Computed values

Ta8Cu (space group I4/mmm)
functional: DFT-PBEsol
remark: without LO-TO splitting
highest-frequency Γ mode without LO–TO splitting: 170 1/cm

MgTe (space group Fm-3m), at 1 GPa
functional: PET-OMat-S (machine-learned potential)
cell volume per atom: 26.1 Å³ per atom
measured: MgTe (P63mc) at ambient pressure: volume = 33.00 Å³/atom (diffraction)